According to DFT (PBEsol), ThTi₂O₆ (thorium titanate) (space group No. 15) ([010] axis strained uniaxially by +1%) (remark: without LO-TO splitting) has a highest-frequency Γ mode without LO–TO splitting of 720 1/cm. Measurements on unstrained ThTi2O6 (brannerite (monoclinic), C2/m) find a highest zone-centre phonon of 765 cm⁻¹ (ceramic, Raman spectroscopy).

According to DFT-LDA, Zr₂SeTe₃ (space group No. 164) (remark: doubtful: it includes the strain energy of another functional's geometry) has an E_f of -0.9 eV/atom.

According to GW (G0W0 from PBEsol), AgNaF₂ (space group No. 123) has a computed lowest direct band-gap energy E_dir of 4.250 eV.

According to PBE+U, Ga₂Co₂SiO₈ (space group No. 12) has an E_f of -2.0 eV/atom.

At the hybrid DFT (HSE06) level, AlYN₂ (space group No. 123) (constrained to the YScN₂ lattice) shows a computed lowest direct band-gap energy E_dir of 0.965 eV.

At the PET-OMat-S (machine-learned potential) level, NiNbSi₄ (space group No. 166) shows an E_f of -0.3 eV/atom.

According to DFT (PBEsol), ReW (space group No. 65) ((100) biaxial strain, ε = -1%) has a longest W bond length in the first coordination shell of 2.702 Å and an εzz (z normal to the (100) plane) of 1.149 %.

At the DFT-LDA level, TiHf₂O₆ (space group No. 164) shows an effective mass of electrons of 1.79 m₀.

According to DFT-LDA, VScCa₂O₆ (space group No. 87) ((001) biaxial strain, ε = -2%) has a volume of 11 A^3/atom.

At the DFT (PBE) level, NiCo₃SiGe (space group No. 6) ((010) biaxial strain, ε = +1.5%) shows a cell length a of 5.073 Å, a unit cell dimension b of 3.704 Å, a c of 7.289 Å, a calculated density of 8.153 g/cc, an average nearest-neighbor distance of 2.347 Å and a d_min(Si–first shell) of 2.306 Å.

At the PET-OMat-S+D3(BJ) (machine-learned potential) level, BiSbSeTe2 (space group R3m) (+3.6% biaxial strain in the (0001) plane, other dimensions held) shows an E_strained − E_unstrained of 23.88 meV/atom and an average in-plane stress (σxx + σyy)/2 (tensile > 0) of 3.175 GPa.

According to GW (G0W0 from PBE), KNbCl₆ (potassium hexachloroniobate(V)) (space group No. 216) ((001) biaxial strain, ε = +2.4%) has a computed energy gap of 4.2 eV.

At the DFT-LDA level, Al₂NiTa (space group No. 119) ([110] axis strained uniaxially by +2%) shows a cell length a of 3.783 Å, a c of 7.885 Å, a calculated density of 8.644 g/cc, an average nearest-neighbor distance of 2.650 Å, a d_min(Ni–first shell) of 2.650 Å and a longest Ni bond length in the first coordination shell of 2.732 Å.

According to DFT (PBEsol), InCd (space group No. 59) ((001) biaxial strain, ε = -1.5%) (remark: doubtful) has an average Fermi velocity of 11.75 10⁵ m/s and an E_strained − E_unstrained of 1.351 meV/atom.

According to HSE06@PBE, SnZrBa₂O₆ (space group No. 225) (pressure: 6 GPa) has a computed energy gap of 6.6 eV. Experimentally, BaZr0.5Sn0.5O3 (alloy, Pm-3m) at ambient pressure has a band gap of 4.2 eV (UV-vis diffuse reflectance at room temperature).

At the DFT (PBEsol) level, NbTiN₂ (space group No. 123) ((001) biaxial strain, ε = +1.5%) shows a near-Fermi-level density of states (DOS, window half-width ≈ 0.2 eV) of 0.478 states/eV per atom, an average Fermi velocity of 7.646 10⁵ m/s, an E_strained − E_unstrained of 9.881 meV/atom and an average in-plane stress (σxx + σyy)/2 (tensile > 0) of 10.58 GPa.